Computed values

## V₂Mo, thin film exposing the (110) face, with a thickness of about 11 Å
BEEF-vdW results
vacuum work function: 4.84 eV

## FePt8 in I4/mmm, (100) surface, 8.3 Å film
r²SCAN results
vacuum work function: 5.14 eV

## Rh₂ZnIn₅ (001) surface in P4₂/m, #84, film 7.1 angstroms in thickness
PBEsol results
vacuum work function: 4.17 eV

## PtHg in P4/mmm, (110) surface, 4.2 Å film
WC results
vacuum work function: 4.13 eV

## LaAu₂ZnGa₂ (10-10) surface in P-3m1, #164, film 11.4 angstroms in thickness
r²SCAN+SOC results
vacuum work function: 4.43 eV

## MgLaPdAg in R3m, (11-20) surface, 9.3 Å film
r²SCAN results
vacuum work function: 3.48 eV

## Zr₂S₃ (11-20) surface in R-3, #148, film 12.3 angstroms in thickness
LDA results
vacuum work function: 4.78 eV

## Pt in Fm-3m, (110) surface, 9.7 Å film
r²SCAN+SOC results
vacuum work function: 5.22 eV
lab value: work function = 5.4 eV ((110) face)